First-principles data

Crystal, Space group, System, Functional, Remark, Result, measured
Na2In2SiS6, Cc, "B substitutional on Si, 1 of 4 replaced", r2SCAN+rVV10, doubtful, calculated largest Eg near the Fermi energy 1.565 eV, "undoped Na2In2SiS6 (monoclinic, Cc): band gap 3.27 eV"
LiInS2, Pna21, "(100) surface, 10.3 Å film", r2SCAN meta-GGA, -, calculated electronic band gap 2.15 eV, "bulk LiInS2 (orthorhombic, Pna21): band gap 3.57 eV (direct)"
Sn2Se3, R-3m, "neutral Se vacancy (3-fold site), in the tin-rich limit, using a cell of 35 atoms", rVV10, -, defect formation energy 0.25 eV, -
LaRhPdP2, P4/nmm, "(100) surface, 8.4 Å film", r2SCAN+SOC, -, N(E) within ~0.2 eV of EF 0.562 states/eV per atom, -
In2GaSb3, C2/m, "Zn substitutional on Ga, 1 of 4 replaced", DFT (PBEsol), -, energy of substitution 0.28 eV, -
In2GaP3, Pmm2, "neutral In-on-P antisite (site 1 of 4), 24-atom cell, μi = μi(pure element)", WC, doubtful: it includes the strain energy of another functional's geometry, defect formation energy 2.62 eV, -
Ru7B3, P63mc, "Cd substituting for Ru (site 1 of 3), 1 in 28", HSE06 hybrid DFT, -, energy of substitution 1.60 eV, -
Sr4CaS5, I4/mmm, "neutral S vacancy (next to 1 Ca and 5 Sr), 30-atom cell, μi = μi(pure element)", MACE-MPA-0 (machine-learned potential), -, defect formation energy 4.78 eV, -
Zr3NO, R-3, -, HISS, -, calculated electronic band gap 0.00 eV, -
BiGaO3, Pcca, "As substituting for Bi, 1 in 8", DFT (PBEsol), -, energy of substitution 0.52 eV, -
CaPt2Ga2, I4/mmm, -, r2SCAN meta-GGA, -, formation enthalpy -0.90 eV/atom, -
(1 1 0)-oriented MnAuCuAl surface, F-43m, film thickness 8.6 Å, r2SCAN meta-GGA, doubtful, spin polarisation in the vicinity of the Fermi level -17.68 %, -
W2Ir5Pt, Amm2, -, r2SCAN meta-GGA, -, a-axis lattice constant 4.415 Å; b 5.536 Å; lattice constant c 9.540 Å, -
CdHg4As2I4, P21, "neutral Hg-on-Cd antisite, 44-atom cell", r2SCAN meta-GGA, -, calculated largest Eg near the Fermi energy 0.981 eV; calculated electronic gap between occupied and empty levels 0.981 eV, -
(11-20)-oriented SrHfSb2 surface, R-3m, film thickness 6.3 Å, DFT (PBEsol), -, surface energy 0.93 J m⁻², -
Ag2FeSnS4, Pmn2_1, -, HSE06 hybrid DFT, not the ground state, maximum site-projected spin moment 3.441 μ_B, -
ZrTi2N4, Cmcm, -, r2SCAN meta-GGA, -, N(E) within ~0.4 eV of EF 0.074 states/eV per atom, -
Hf3TiSe6Te2, P2/m, "S substitutional on Te, 1 of 4 replaced", HSE06+D3(BJ), "doubtful: the cells may differ in a second way, such as a distortion that only some of them made, so their differences needn't come from the stated change", N(E) within ~0.4 eV of EF 0.117 states/eV per atom, -
Sc2Sb, P4/nmm, -, SOGGA, -, N(E) within ~0.2 eV of EF 0.896 states/eV per atom, -
(10-11)-oriented Au2Sn3 surface, R-3c, film thickness 5.9 Å, r2SCAN meta-GGA, -, nearest-neighbor distance averaged over all atoms 2.769 Å; geometric slab thickness excluding atomic radii 3.739 Å; closest atom–atom distance 2.736 Å, -
CoCu2Al, -, "thin film exposing the (11-20) face, thickness of about 8 Å, with substitution of the outermost Al by Ti", r2SCAN meta-GGA, doubtful, magnetic moment 0.23 μB/atom, -
Sr4CaTe5, I4/mmm, "neutral Sr vacancy (site 2 of 2), 30-atom supercell", DFT (PBEsol), "doubtful: the moment doesn't fit the electron count, so bands are partly filled on this k-mesh", total magnetization of the cell 1.199 μ_B; maximum site-projected spin moment 0.452 μ_B, -
Ni2GaS3, Cc, "(010) surface, 16.2 Å film", HISS, -, calculated electronic band gap 0.00 eV, -
(11-20)-oriented IrPt2Sn4 surface, R-3m, film thickness 10.6 Å, DFT (PBEsol), -, N(E) within ~0.2 eV of EF 0.479 states/eV per atom, -
CdSe, C2, -, DFT (PBEsol), -, N(E) within ~0.4 eV of EF 0.045 states/eV per atom, -
Ta5Mo4Ni, P4/mmm, "(101) surface, 9.4 Å film", r2SCAN meta-GGA, -, nearest-neighbor distance averaged over all atoms 2.628 Å; geometric slab thickness excluding atomic radii 8.445 Å; closest atom–atom distance 2.534 Å, -
(11-20)-oriented Zn2In2O5 surface, R3m, film thickness 5.2 Å, HSEsol+SOC, -, calculated electronic band gap 2.24 eV, Zn2In2O5 (phase not stated): band gap 2.9 eV (3.6e+20 carriers per cm³)
Ti2Mo6Al, C2/m, "(100) surface, 12.1 Å film", r2SCAN meta-GGA, -, N(E) within ~0.2 eV of EF 0.917 states/eV per atom, -
Ta4Cr7Mo, C222_1, pair arrangement: intermediate, HSE06 hybrid DFT, -, N(E) within ~0.4 eV of EF 0.628 states/eV per atom, -
Ge5C3, I-42m, -, r2SCAN meta-GGA, -, average volume per atom 14.3 Å3/atom, -
wurtz-stannite AgCd2GaSe4, -, "neutral Ag vacancy, 32-atom supercell", mBJ, -, calculated largest Eg near the Fermi energy 1.926 eV; calculated electronic gap between occupied and empty levels 0.000 eV, "undoped AgCd2GaSe4 (Pmn21): band gap 1.7 eV (293 K, optical absorption edge)"
Mg3RuPd2Sn3, P-62m, -, HISS, doubtful, N(E) within ~0.2 eV of EF 0.358 states/eV per atom, -